When Ca4Ag3Bi (R-3m) is calculated with HISS, the volume is 27.8 Å³/atom.
We ran WC on Bi2Ru (Pnnm) and found that its volume is 24.2 Å³/atom.
We ran r²SCAN+D3(BJ) on PtSe2 (R-3m) and found that its volume is 22.5 Å³/atom. As measured, PtSe2 (P-3m1) has a volume of 20.18 Å³/atom (diffraction).
When Ir4FeTa3 (Cmmm) is calculated with PBEsol, the volume is 14.9 Å³/atom.
When Zr3Rh2PdAlIn2 (Amm2) is calculated with r2SCAN, the volume is 18.5 Å³/atom.
We ran MACE-MPA-0+D3(BJ) (machine-learned potential) on Ga2PbO4 (Fd-3m) and found that its volume is 12.9 Å³/atom. Experimentally, Ga2PbO4 (P1) has a volume of 15.07 Å³/atom (diffraction).
We ran PET-OMat-S+D3(BJ) (machine-learned potential) on ordered Pt2AgSe1.5S1.5 (P3m1) and found that its volume is 18.9 Å³/atom.
We ran HSE06 on In2GaAlSe6 (C2/c) and found that its volume is 26.9 Å³/atom.
We ran SevenNet-0 (machine-learned potential) on ZnPd7Sb2As2 (I4/mmm) and found that its volume is 19.3 Å³/atom.
We ran PBEsol on Bi8O8Te3S (P4/mmm) and found that its volume is 19.3 Å³/atom.
We ran PET-OMAD-S (machine-learned potential) on Ag5Pt (Pm) and found that its volume is 16.3 Å³/atom.
We ran PBEsol on NbTa2HfN4 (P3m1) and found that its volume is 10.6 Å³/atom.